Simulation summary

Crystal	Symmetry	Case	Theory	Remark	Result	experiment
ordered Zn0.5Hg0.5InF5	P-1	-	PET-MAD-S 1.6 (machine-learned potential)	-	Debye temperature from elastic constants 242.6 K	-
CdLi2SiSe2Te2	Fmm2	-	DFT (PBEsol)	-	lowest optical-branch frequency at the BZ center (negative for an imaginary mode) 39.17 1/cm	-
calcium acetylide-III	-	-	DD-r2SCANH	-	calculated band gap 4.65 eV	-
In3CuLa	Fmm2	-	HISS+SOC	-	calculated band gap 0.00 eV	-
TiTa4N5	P-6m2	-	DFT-LDA	-	ΔHf -1.63 eV per atom	-
AgYSSe	Cmm2	-	MGGAC	-	mh* (harmonic average over directions) 0.631 m_0	-
BeCd2Zn5Se8	R3m	-	DFT (PBEsol)	-	ΔHf -0.62 eV per atom	-
In3Mo2Sb	Fmm2	-	rSCAN	doubtful: it includes the strain energy of another functional's geometry	ΔHf 0.12 eV per atom	-
HgBe3S2Se2	Cmm2	-	r2SCAN meta-GGA	-	frequency of the highest optical mode at Γ in the computed cell 539.6 1/cm	-
Na2AcYTe3S	Pm	-	PET-OMat-S (machine-learned potential)	-	Voigt–Reuss–Hill shear modulus 13.38 GPa; Hill-averaged Young's modulus 33.36 GPa; frequency of the highest optical mode at Γ in the computed cell 212.5 1/cm; mixing energy relative to Na2AcYS4 and Na2AcYTe4 in the P2/m structure 29.80 meV/atom; ν_VRH 0.247; vL (polycrystal) 2.867 km/s	-
phenacite-type germanium(IV) nitride	-	ε_biax = -3% in the (10-10) plane, all other strains zero	GW (G₀W₀@r2SCAN)	-	calculated Eg (direct) 4.698 eV	-
Ir3CoSb4Te4	R3	(0001) in-plane biaxial strain of +2.4%	SCAN+rVV10	-	calculated Eg (direct) 0.901 eV	-
AgCsH2I4	I422	-	HSE06 hybrid DFT	-	calculated Eg (direct) 1.920 eV	-
CuMgO2	Cmme	+3% [010] uniaxial strain, lateral dimensions fixed	r2SCAN meta-GGA	-	DOS near EF (about ±0.2 eV) 0.259 states/eV per atom; ΔE vs. the undeformed cell 7.694 meV/atom; σ_uniaxial (tensile > 0) 8.191 GPa	-
ordered PbS0.4Se0.4Te0.2	R3m	+2% uniaxial deformation along [0001]	HISS	-	calculated Eg (direct) 1.105 eV; ΔE vs. the undeformed cell 1.284 meV/atom; σ_uniaxial (tensile > 0) 0.669 GPa	-
Mg2SnSiN4	I-42m	-	r2SCAN meta-GGA	-	electron effective mass m* 0.25 m_0	-
ZnBaOPo	P63mc	-	PET-MAD-S 1.6 (machine-learned potential)	without LO-TO splitting	highest-frequency Γ mode without LO–TO splitting 562 1/cm	-
D022 NbAl3	I4/mmm	-0.8% biaxial strain in the (110) plane	optB88-vdW	-	volume per atom 15.9 Å^3/atom	-
Sn2AgAu2	P-3m1	-	r2SCAN meta-GGA	-	volume per atom 22.5 Å^3/atom	-
Pb2Cs2STe2	C2/m	-	DFT (PBEsol)	-	ΔHf -0.69 eV per atom	-
IrNaCs2Cl6	Fm-3m	+0.8% uniaxial deformation along [110]	r2SCAN meta-GGA	-	ΔE vs. the undeformed cell 0.189 meV/atom; σ_uniaxial (tensile > 0) 0.273 GPa	-
Sn3Zr2S10	P-3m1	-	optB88-vdW	-	calculated band gap 0.98 eV	-
Al3CuRhPt	Pmm2	-	DFT (PBEsol)	-	bulk resistivity at room temperature 18.6 μΩ cm	-
Heusler Co2MnGa	Fm-3m	+2% biaxial strain in the (111) plane, other dimensions held	PBEsol+DMFT	-	calculated band gap 0.00 eV	unstrained Co2MnGa (Fm-3m): band gap 0 eV (a metal, no gap)